geikielite (MgTiO3) (R-3); DFT-r2SCAN; bulk modulus B$_{0}$: 179 GPa [observed: bulk modulus 161 GPa (single crystal, high-pressure single-crystal X-ray diffraction)]